Simulation summary

compound  space group  system  method  remark  cell volume per atom [Å3/atom]  measured
B2NP  P-6m2  under an applied pressure of 3 GPa  SevenNet-l3i5+D3(BJ) (machine-learned potential)  -  11  -
GeSi2O6  C222  under an applied pressure of 3 GPa  GGA-PBE  -  14  -
ordered Ge0.5Si2.5N4  Pm  -1.5% biaxial strain parallel to (001)  GFN1-xTB (tight binding)  -  11  -
ordered Sn0.25Ge0.75  P-4m2  atomic ordering with P-4m2 symmetry  GFN1-xTB (tight binding)  -  26  -
NbSiC2  P3m1  -  r²SCAN  -  12  -
TlMnF3  Pm-3m  [001] axis strained uniaxially by +0.75%  r²SCAN  -  15  -
K2MnCrF7  Imma  -  PBE+U  -  16  -
LaCuOS  P4/nmm  +3% uniaxial strain along [110]  WC  -  17  unstrained LaCuOS (P4/nmm): volume = 17.00 Å³/atom (diffraction)
ordered Zr0.5Ti0.5Ge  Pmmn  -  MACE-MPA-0 (machine-learned potential)  -  18  -
Ba2Nb2O7  Cmc2_1  -  SevenNet-l3i5 (machine-learned potential)  -  16  -
SnWSeTe3  P3m1  under an applied pressure of 2 GPa  LDA  -  25  -
WHfSe2Te2  P-6m2  -  rev-vdW-DF2  doubtful  24  -
cubic ScLaO3  -  -  revPBE  -  14  ScLaO3 (Pnma): volume = 13.31 Å³/atom (diffraction)
YLaCl6  P-6  +2% biaxial strain parallel to (0001)  PET-OMat-S+D3(BJ) (machine-learned potential)  -  25  -
PtNiGeSi  Pmn21  -  PET-OMat-S (machine-learned potential)  -  15  -
Ba3ZrTi2O9  Pmm2  [001] axis strained uniaxially by -1%  MACE-MPA-0 (machine-learned potential)  -  14  -
ordered Si0.5Ge2.5N4  R-3m  -  r²SCAN  -  10  -
Er  Fm-3m  +1.6% uniaxial strain along [001]  GGA-PBEsol  -  30  unstrained Er (P63/mmc): volume = 30.64 Å³/atom (diffraction)
AuGaSe2  P3m1  -  optB88-vdW  -  27  -
YGa2  P6/mmm  -  SevenNet-0 (machine-learned potential)  -  21  volume = 21.05 Å³/atom (diffraction)
alpha-CsSO2F  Pnma  -3% biaxial strain in the (001) plane  GGA-PBEsol  -  21  -
A15 Cr3Si  -  -  GGA-PBEsol  -  11  volume = 11.81 Å³/atom (diffraction)
CoSi  Pnma  -  GGA-PBE  -  12  -
Ba2ZrPbO6  Fm-3m  +1% biaxial strain parallel to (111)  MACE-MPA-0 (machine-learned potential)  -  16  -
KLaHf2O6  P4/mmm  -  r2SCAN+D3(BJ)-ATM  -  14  -
CoCuAl2  Cmme  -  PET-OMAD-S (machine-learned potential)  -  12  -
Ba2ScTaO6  P4/mmm  P4/mmm-ordered, unlike-pair fraction 67%  MACE-MPA-0+D3(BJ) (machine-learned potential)  -  14  -
NbP  P-6m2  -  r²SCAN  -  16  -
Pb2Ag2CTe  P-6m2  -  GGA-PBEsol  -  23  -
SnBiSbS4  I-4m2  -  GGA-PBEsol  -  25  -
PtNi3Ge2Si2  P4mm  -2% biaxial strain parallel to (001)  SevenNet-l3i5 (machine-learned potential)  -  13  -
α-quartz SiO2  -  -  GGA-PBE  -  13  volume = 12.58 Å³/atom (298 K, diffraction)